First-principles data

compound & symmetry & expt. & theory & remark & result \\
\hline
ScTi2VO6 & P1 & - & HSE06 & - & calculated smallest direct band-gap energy E$_g$,dir 1.85 eV \\
CsAgF$_2$ (cesium silver fluoride) & No. 63 & - & r2SCAN & - & calculated smallest direct band-gap energy E$_g$,dir 2.50 eV \\
Rb$_5$N$_2$I$_4$ & No. 10 & - & HSE06 & - & calculated smallest direct band-gap energy E$_g$,dir 1.72 eV; calculated band gap including spin-orbit coupling 1.63 eV \\
terbium manganite (TbMnO$_3$) & No. 62 & smallest direct gap 1.7 eV (single crystal, 295 K, ellipsometry) & HSE06 & 4f levels left out & calculated smallest direct band-gap energy E$_g$,dir 1.89 eV \\
Cs3PdO2 & Pnnm & - & HSE06 & - & calculated smallest direct band-gap energy E$_g$,dir 1.80 eV \\
LiLa$_2$NbO$_6$ (lithium lanthanum niobium oxide) & No. 14 & - & HSE06 & - & calculated smallest direct band-gap energy E$_g$,dir 5.16 eV; calculated band gap including spin-orbit coupling 5.09 eV \\
LaAcCrN$_4$ (lanthanum actinium chromium nitride) & No. 11 & - & HSE06 & - & calculated smallest direct band-gap energy E$_g$,dir 2.90 eV; calculated band gap including spin-orbit coupling 2.77 eV; calculated minimum direct band gap with spin-orbit coupling 2.90 eV \\
ordered K$_{0.4}$Li$_{0.6}$F & No. 38 & - & HSE06 & - & calculated smallest direct band-gap energy E$_g$,dir 8.62 eV; calculated band gap including spin-orbit coupling 8.61 eV \\
Li$_7$MnN$_4$ (lithium manganese nitride) & No. 137 & - & HSE06 & - & calculated smallest direct band-gap energy E$_g$,dir 2.51 eV \\
Na2AgPdCl6 & P1 & - & r2SCAN & - & calculated smallest direct band-gap energy E$_g$,dir 0.36 eV \\
SrIrSbO6 & P-31c & - & HSE06 & - & calculated smallest direct band-gap energy E$_g$,dir 1.52 eV \\
Li$_2$NbF$_6$ (lithium niobium fluoride) & No. 162 & - & HSE06 & - & calculated smallest direct band-gap energy E$_g$,dir 2.34 eV \\
NaCdVO$_4$ (sodium cadmium vanadium oxide) & No. 63 & - & HSE06 & - & calculated smallest direct band-gap energy E$_g$,dir 4.53 eV; calculated band gap including spin-orbit coupling 4.36 eV \\
SrK$_4$P$_2$S$_8$ & No. 72 & - & HSE06 & - & calculated smallest direct band-gap energy E$_g$,dir 4.09 eV; calculated band gap including spin-orbit coupling 4.04 eV \\
TlMnS$_2$O$_8$ & No. 2 & - & HSE06 & - & calculated smallest direct band-gap energy E$_g$,dir 2.77 eV; calculated band gap including spin-orbit coupling 2.77 eV \\
molybdic anhydride (MoO$_3$) & No. 62 & optical gap 3.05 eV (approximate); MoO3 (orthorhombic alpha-MoO3, Pnma): smallest direct gap 3.2 eV (nanostructure, diffuse reflectance spectroscopy) & HSE06 & - & calculated smallest direct band-gap energy E$_g$,dir 2.99 eV; calculated band gap including spin-orbit coupling 2.97 eV \\